First-principles data

intermetallic PtCu₂Al₄ (C2/m) / LDA / atomic volume 14 Å³ per atom
Hf2Ni3Si4 (P-3m1) / LDA (remark: doubtful: it includes the strain energy of another functional's geometry) / formation enthalpy -0.5 eV atom⁻¹
Bi₂AlS₄I (C2/m) / PBEsol / 50th-percentile optical transition energy 3.769 eV
moganite (SiO2) (C2/c), +1.6% biaxial strain in the (010) plane / PBEsol / atomic volume 14 Å³ per atom; vs experimental value: unstrained SiO2 (C2/c): volume 12.67 Å³/atom (298 K, diffraction)
gallium aluminum phosphide (Ga₂Al₃P₅) (R3m), +1.2% uniaxial strain along [11-20] / PBEsol / reciprocal of the direction-averaged inverse hole effective mass 0.289 m₀ / E_strained − E_unstrained 1.117 meV atom⁻¹ / stress along the uniaxial loading direction (positive for tension) 1.508 GPa
LaYSbAs (R3m) / TPSS / D(E) averaged from about 0.2 eV below to about 0.2 eV above E_F 0.144 states/eV per atom
intermetallic Ru₂CuAl₆ (Immm) / MS0 / D(E) averaged from about 0.2 eV below to about 0.2 eV above E_F 0.477 states/eV per atom
BaAlTe2F (P4/mmm), on the lattice of BaScTe2F / PBEsol / bulk modulus B 37 GPa
intermetallic Co₂Pt₃Ni₃ (Cm) / PET-OMat-S (machine-learned potential) / arithmetic mean of the Voigt and Reuss shear moduli 88.20 GPa / E_Hill 232.4 GPa / Poisson's ratio (Voigt–Reuss–Hill average) 0.318 / longitudinal wave velocity of the polycrystalline aggregate 4.833 km/s / aggregate shear-wave velocity V_S 2.499 km/s / Debye temperature Θ_D from the average sound velocity 354.9 K
Mg2LaTaO6 (C2/m) / MACE-MPA-0 (machine-learned potential) (remark: without LO-TO splitting) / top zone-centre optical mode 767 cm⁻¹
Ir₄SiGe (Pmn2₁), +1.8% shear strain between [100] and [001] / HSE06 / D(E) averaged from about 0.4 eV below to about 0.4 eV above E_F 0.345 states/eV per atom / E_strained − E_unstrained 1.666 meV atom⁻¹ / shear stress 2.200 GPa
rocksalt ScSe / r²SCAN / atomic volume 20 Å³ per atom; vs experimental value: volume 20.09 Å³/atom (diffraction)
CuGe4 (P3121) / r²SCAN+rVV10 / atomic volume 18 Å³ per atom
Sb6S2Se2Te5 (C2/m) / LDA / calculated E_g 0.2 eV
niobium palladium sulfide (Nb₂PdS₄) (C2/m) / r²SCAN / D(E) averaged from about 0.2 eV below to about 0.2 eV above E_F 0.489 states/eV per atom / arithmetic mean of the Voigt and Reuss shear moduli 25.87 GPa / E_Hill 70.93 GPa / Poisson's ratio (Voigt–Reuss–Hill average) 0.371 / longitudinal wave velocity of the polycrystalline aggregate 4.731 km/s / aggregate shear-wave velocity V_S 2.143 km/s
strontium nickel silicide (SrNi₂Si₂) (I4/mmm) / RPA@r²SCAN / formation enthalpy -0.5 eV atom⁻¹
intermetallic Li₃Sn (Fm-3m) / r²SCAN / atomic volume 17 Å³ per atom
C₃₀H₃₆Br₂N₂O₄ (P-1) / r²SCAN+D3(BJ) / b lattice parameter 8.250 Å / c-axis lattice parameter 18.11 Å / theoretical density 1.579 g/cc / average nearest-neighbor distance ⟨d_NN⟩ 1.168 Å / shortest Br–X distance (X in the first shell) 1.886 Å / longest Br–X distance (X = first-shell neighbor) 1.886 Å; vs experimental value: a = 4.681, b = 8.334, c = 18.206 Å (153 K, X-ray diffraction, on the paper's own axes)
intermetallic Ru₃CuAl₄ (Cmmm) / PET-OMat-S (machine-learned potential) / atomic volume 14 Å³ per atom
Sr12Si3GeO4 (Pm), +3% uniaxial strain along [001], other dimensions held / PBEsol / reciprocal of the direction-averaged inverse hole effective mass 0.156 m₀ / E_strained − E_unstrained 5.437 meV atom⁻¹ / stress along the uniaxial loading direction (positive for tension) 2.276 GPa
InAl₄P₄As (I-4) / MACE-MPA-0 (machine-learned potential) (remark: without LO-TO splitting) / top zone-centre optical mode 411 cm⁻¹
cesium tungsten bromide (Cs₂WBr₆) (Fm-3m) / mTASK / calculated E_g 0.0 eV
tetragonal SrWO₄, +3% uniaxial strain along [110], other dimensions held / PET-OMat-S (machine-learned potential) / E_strained − E_unstrained 4.458 meV atom⁻¹ / stress along the uniaxial loading direction (positive for tension) 2.916 GPa
AuSbSn (R-3m) / PBEsol / D(E) averaged from about 0.2 eV below to about 0.2 eV above E_F 0.393 states/eV per atom
CuGaSiSe4 (Aem2) / PBEsol / atomic volume 23 Å³ per atom
InSbF₆ (C2/m) / r²SCAN (remark: doubtful) / m_e* 0.59 m₀
MnCrAl6 (P4/mmm) / TASK / calculated E_g 0.0 eV
Sc₈B₂N₂Se₃S (C2/m) / r²SCAN / D(E) averaged from about 0.4 eV below to about 0.4 eV above E_F 0.184 states/eV per atom
C₄H₈N₃O₄P (P1), at 3 GPa / HSE06+D3 / atomic volume 8 Å³ per atom; vs experimental value: C4H8N3O4P (P1) at ambient pressure: volume 9.61 Å³/atom (293 K, diffraction)
MgZnGa₂Al₂O₈ (Imm2), -1.5% biaxial strain in the (001) plane / PBEsol / atomic volume 10 Å³ per atom
intermetallic PtAu (Cmmm) / LDA / D(E) averaged from about 0.4 eV below to about 0.4 eV above E_F 0.635 states/eV per atom
intermetallic Ni₅CuAl₄ (P4/mmm) / HSE06 / lowest zone-center optical phonon frequency (negative if imaginary) 94.54 cm⁻¹